Experiment gives unstrained NbRh (P4/mmm) a volume of 15.38 Å³/atom (diffraction). According to DFT (LDA), tetragonal NbRh [P4/mmm] (biaxially strained by +1.6% in the (100) plane) has a mean atomic volume of 15.3 A^3/atom. According to GFN1-xTB (tight binding), monoclinic AlGaInP3 [Cc] has a mean atomic volume of 23.1 A^3/atom. According to GFN1-xTB (tight binding), rhombohedral HgPb3Se3Te [R3m] (external pressure of 8 GPa) has a mean atomic volume of 22.7 A^3/atom. Measurements on unstrained LiI (Fm-3m) find a volume of 27.00 Å³/atom (diffraction). According to HSE06+D3, LiI [P-3m1] (+1% uniaxial strain along [1-100]) has a mean atomic volume of 32.6 A^3/atom. At the MACE-MPA-0 (machine-learned potential) level, CGaTa2 MAX phase shows a mean atomic volume of 14.4 A^3/atom. At the DFT-PBEsol level, tetragonal ordered Si0.25Ge0.75O2 [P-4] (biaxially strained by +1.2% in the (001) plane) shows a mean atomic volume of 15.9 A^3/atom. When unstrained GaN (P63mc) is measured, the volume is 11.52 Å³/atom (diffraction). According to BEEF-vdW, wurtzite gallium(III) nitride (biaxially strained by +1% in the (11-20) plane) has a mean atomic volume of 12.1 A^3/atom. At the DFT-PBEsol level, trigonal Au2BaMgSi2 [P-3m1] shows a mean atomic volume of 21.1 A^3/atom. According to HISS, rhombohedral AlGa3InN5 [R3m] (biaxially strained by -1.6% in the (0001) plane) has a mean atomic volume of 11.4 A^3/atom. At the DFT-r2SCAN level, rhombohedral Al2As2Ga3P3 [R3m] shows a mean atomic volume of 21.3 A^3/atom. At the r2SCAN+rVV10 level, hexagonal GeMn2 [P63/mmc] (biaxially strained by -1% in the (0001) plane) shows a mean atomic volume of 13.3 A^3/atom. According to BEEF-vdW, orthorhombic IrRu5Ti2 [Amm2] has a mean atomic volume of 14.4 A^3/atom. At the PET-OMat-S (machine-learned potential) level, Sr4Ir4CdInSi2 [I4mm] shows a mean atomic volume of 24.6 A^3/atom. At the DFT-r2SCAN level, rhombohedral Al7As3P2Sb2 [R3m] (biaxially strained by -1.5% in the (10-10) plane) shows a mean atomic volume of 23.5 A^3/atom. At the PET-OMat-S (machine-learned potential) level, rhombohedral AlCdPSe [R3m] shows a mean atomic volume of 24.6 A^3/atom. When unstrained Mg2Si (Fm-3m) is measured, the volume is 21.34 Å³/atom (diffraction). At the DFT-HSE06 level, cubic dimagnesium silicide (+1.2% [001] uniaxial strain) shows a mean atomic volume of 21.4 A^3/atom. At the DFT-r2SCAN level, hexagonal NRe3 [P-6m2] shows a mean atomic volume of 12.2 A^3/atom. According to DFT (LDA), Sr2BaAl [P4mm] has a mean atomic volume of 40.0 A^3/atom. At the DFT-r2SCAN level, tetragonal BiGa2Rh4SbV4 [I-4] shows a mean atomic volume of 17.4 A^3/atom. At the DFT-r2SCAN level, hexagonal MoN2 (molybdenum dinitride) [P63/mmc] (+2.4% [11-20] uniaxial strain) shows a mean atomic volume of 9.6 A^3/atom. At the PET-OMAD-S (machine-learned potential) level, monoclinic ordered In0.5Ga0.5N [Cm] shows a mean atomic volume of 13.4 A^3/atom. In experiments on unstrained TaSe2 (P63/mmc), the volume is 21.58 Å³/atom (diffraction). According to r2SCAN+D3(BJ), 2Ha-tantalum(IV) selenide (+1.6% [1-100] uniaxial strain) has a mean atomic volume of 22.5 A^3/atom. At the DFT-PBEsol level, NiCo5 [P2/m] shows a mean atomic volume of 10.4 A^3/atom. According to PET-MAD-S 1.6 (machine-learned potential), tetragonal ScSi2W2 [P4/mbm] has a mean atomic volume of 15.1 A^3/atom. At the DFT (LDA) level, monoclinic Ge3PbSi3Sn [Pm] shows a mean atomic volume of 23.8 A^3/atom. According to optB88-vdW, HfMoN [P4/nmm] has a mean atomic volume of 13.3 A^3/atom. According to DFT-PBEsol, KZrPO5 [C2/c] has a mean atomic volume of 13.7 A^3/atom. According to DFT-PBEsol, rhombohedral ordered In0.4Al0.6As [R-3m] has a mean atomic volume of 19.9 A^3/atom. According to DFT-PBEsol, InBN2 [P-4m2] has a mean atomic volume of 9.9 A^3/atom. According to PET-MAD-S 1.6+D3(BJ) (machine-learned potential), cubic BaCl6Si [Fm-3m] has a mean atomic volume of 35.6 A^3/atom. According to r2SCAN+rVV10, TiCl2 [R3m] has a mean atomic volume of 19.1 A^3/atom. According to PET-MAD-S 1.6 (machine-learned potential), hexagonal GaInLu [P-6m2] has a mean atomic volume of 21.3 A^3/atom.